Computed values

crystal; space group; case; method; remark; result; expt.
OsC2; No. 59; -; DFT (PBEsol); doubtful: it includes the strain energy of another functional's geometry; formation energy from the elements 0.99 eV per atom; -
Li2MnV3O8; No. 160; under an applied pressure of 8 GPa; DFT (PBE); -; V/N 9.7 Å³ per atom; -
HfGeSi4N8; No. 6; -; PET-OMat-S (machine-learned potential); -; softest optical mode frequency at q = 0 (negative if unstable) 64.87 cm-1; -
2H-WSSe; -; -; PBE+D3(BJ); -; V/N 18.5 Å³ per atom; -
MoSSe; -; sheet, +2.4% biaxial strain in its plane; GFN1-xTB (tight binding); -; "strain energy 11.18 meV per atom; average in-plane stress (tensile positive) 2.254 N/m"; -
WMoS4; No. 187; biaxially strained by -3% in the (0001) plane; PBE0@PBE; -; calculated electronic band gap 2.03 eV; unstrained WMoS4 (alloy, P63/mmc): band gap 1.4 eV (photoluminescence at ambient conditions)
Ba2TiRuO6; No. 225; -; DFT (PBE); -; "ρ_calc 6.632 g/cm^3; average nearest-neighbor distance 2.171 Å; a-axis lattice constant 8.043 Å; mean distance between the barium site and the 12 closest atoms 2.844 Å"; -
ScAlO3; R32; -; DFT (PBE); -; "a-axis lattice constant 5.108 Å; lattice parameter c 13.72 Å; ρ_calc 3.853 g/cm^3; average nearest-neighbor distance 1.975 Å; shortest Sc–neighbor distance in the first coordination shell 2.027 Å; distance from scandium to the furthest atom in its first coordination sphere 2.215 Å"; ScAlO3 (perovskite, Pnma): density 4.28 g/cm³
RuNiAl2; No. 225; -; DFT (PBEsol); -; K_0 196 GPa; -
MnGa4; No. 229; -; DFT-LDA; -; V/N 16.2 Å³ per atom; -
BaSrHf2O6; No. 225; biaxially strained by -0.5% in the (111) plane; r2SCAN meta-GGA; -; calculated direct band gap 4.136 eV; -
ScGaN2; No. 115; +4.5% axial strain in the [100] direction; revPBE; -; "strain energy 13.53 meV per atom; uniaxial stress (tension positive) 6.807 GPa"; -
antifluorite Na2O; -; [001]–[110] shear strain: +3%; optB88-vdW; -; "strain energy 1.530 meV per atom; τ 1.018 GPa"; -
rutile WO2; No. 136; biaxially strained by -1% in the (110) plane; optB88-vdW; -; density of states within about 0.2 eV of the Fermi energy 0.235 states/eV per atom; -
rutile GeO2; -; under an applied pressure of 9 GPa; DFT (PBEsol); -; ΔV/V_0 -3.560 %; -
Fe2PtMn9; P4/mmm; -; DFT-LDA; -; V/N 10.4 Å³ per atom; -
Na2NiAs2; No. 63; -; DFT-LDA; -; density of states within about 0.2 eV of the Fermi energy 0.291 states/eV per atom; -
CsRb3H2Br2; No. 139; -; DFT-LDA; -; CBM effective mass 0.49 m_0; -
Mg3Zn2O5; No. 166; under an applied pressure of 2 GPa; DFT (PBE); -; CBM effective mass 0.31 m_0; -
CaAu2Se4; No. 88; using the SrAu2Se4 cell parameters; DFT-LDA; -; "average nearest-neighbor distance 2.550 Å; mean distance between the calcium site and the 8 closest atoms 3.075 Å"; -
CsCl-type LaHg; Pm-3m; -; PET-OMAD-S (machine-learned potential); -; V/N 28.2 Å³ per atom; volume 28.25 Å³/atom (diffraction)
WPt3; I4/mmm; -2.25% biaxial strain in the (001) plane; r2SCAN meta-GGA; -; softest optical mode frequency at q = 0 (negative if unstable) 110.9 cm-1; -
Cd4HgS5; No. 186; -; DFT (PBEsol); -; "hole effective mass m_h* harmonically averaged over directions 0.341 m_0; relative energy taking the P3m1 atomic ordering with 20% unlike-species pairs as zero 0.074 meV per atom"; -
V2Co9Ni12C6; No. 225; -; DFT (PBE); -; calculated E_CBM − E_VBM over the mesh k-points only (may exceed the true E_g, taken as 0 if below 0.1 eV) 0.00 eV; -